1. BaOsIrB₂ (I-4m2, tetragonal): DFT-r2SCAN volume 18.1 Å³/atom
2. bismuth niobate (BiNbO₄) (Pnna, orthorhombic): r2SCANh volume 13.9 Å³/atom [experiment: volume = 13.83 Å³/atom (diffraction)]
3. Cu₃Hg (P6₃/mmc, hexagonal): DFT-r2SCAN volume 13.8 Å³/atom
4. Ge2TeCl3 (P3m1): r2SCAN+rVV10 volume 26.3 Å³/atom
5. Ni2Cr2Ge2O9 (P-3c1): r2SCAN+U volume 9.6 Å³/atom
6. Li₇I₈ (C2/m, monoclinic): r2SCAN+D4 volume 28.0 Å³/atom
7. SrCa₃Al₃Si₅ (Pmm2, orthorhombic): DFT-r2SCAN volume 22.1 Å³/atom
8. Rb₂Sn₅As₆ (I-43m, cubic): r2SCAN+rVV10 volume 33.0 Å³/atom
9. BiZn₄Sb₇O₁₆ (Pm, monoclinic): r2SCAN+rVV10 volume 15.2 Å³/atom
10. Be₆Si₅O₁₂ (I-43m, cubic): DFT-r2SCAN volume 9.9 Å³/atom
11. Ag₂ZnPtO₄ (P2/c, monoclinic): DFT-HSE06 volume 13.0 Å³/atom
12. RbHgAuSnTe4 (C2): DFT-r2SCAN volume 38.4 Å³/atom